First-principles data

PdAg2O2 [Immm, No. 71], based on the r2SCAN crystal structure | HSE06 with spin-orbit coupling | computed E_g^dir: 2.25 eV
β-FeSO4 | LAK | m_spin(Fe): 3.43 μB; vs experiment: FeSO4 (CrVO4 type, Cmcm): ordered moment = 4.1 μB (for Fe)
SnNiZr half-Heusler | PET-OMATPES (a learned potential that was trained on r2SCAN), at its own relaxed structure and not DFT's | enthalpy of formation: -0.75 eV atom⁻¹
Ni5Pr [P6/mmm, No. 191] | LDA | cell volume per atom: 13.1 A^3/atom; vs experiment: volume = 14.17 Å³/atom (diffraction)
Ni2SiO4 [Fd-3m, No. 227] | RPBE | cell volume per atom: 9.8 A^3/atom; vs experiment: volume = 9.30 Å³/atom (293 K, diffraction)
Bi12SiO20 [I23, No. 197] | r2SCAN0 | length of lattice vector a: 10.097 Å; vs experiment: a = 10.104 Å (sillenite, single crystal)
Sn2K2S5 [C2/c, No. 15] | PBE+D3 | enthalpy of formation: -0.83 eV atom⁻¹
beta-Mg2Si | PBE0 (remark: of the electrons alone, at long wavelengths) | index of refraction (n): 3.52 | double refraction: 0.000; vs experiment: refractive index = 3.65